DFT results

Within r²SCAN, willemite-II trisilicon tetranitride (+0.5% biaxial strain in the (001) plane) is found to have a V/N of 9.6 Å^3/atom. In experiments on unstrained Si3N4 (P63/m), the volume is 10.39 Å³/atom (200 K, diffraction).